| Compound | Space group | Case | Theory | Debye temperature from elastic constants [K] | experiment |
|---|---|---|---|---|---|
| Ba2SeO | P4/mmm, No. 123 | - | DFT-PBEsol | 248.2 | - |
| HInO2 | Pmn21 | - | DFT-PBEsol | 507.4 | - |
| YGaN2 | P-4m2, No. 115 | - | PW91 | 361.3 | - |
| ZrAl3 | Pm-3m, No. 221 | on the lattice of ZrIr3 | DFT-r2SCAN | 622.3 | unstrained ZrAl3 (I4/mmm): Debye temperature = 575 K (from elastic constants, from measured room-temperature elastic constants) |
| LaCu2 | P6/mmm | on the lattice of LaGa2 | DFT-PBEsol | 115.8 | - |
| hexagonal La2O2S | - | - | DFT-PBEsol | 372.7 | - |
| dhcp Au | - | - | DFT-PBEsol | 154.7 | Au (fcc, Fm-3m): Debye temperature = 178 K (298 K, calorimetric) |
| Ru2IrNi | P3m1, No. 156 | - | DFT-PBEsol | 459.6 | - |
| SrCa2NSb | P4/mmm | - | DFT-PBEsol | 383.9 | - |
| MgCd2Te3 | P3m1, No. 156 | - | DFT-PBEsol | 165.8 | - |
| MgCuO2 | P-4m2, No. 115 | - | DFT-PBEsol | 454.7 | - |
| TaWC | P3m1 | - | DFT-r2SCAN | 462.9 | - |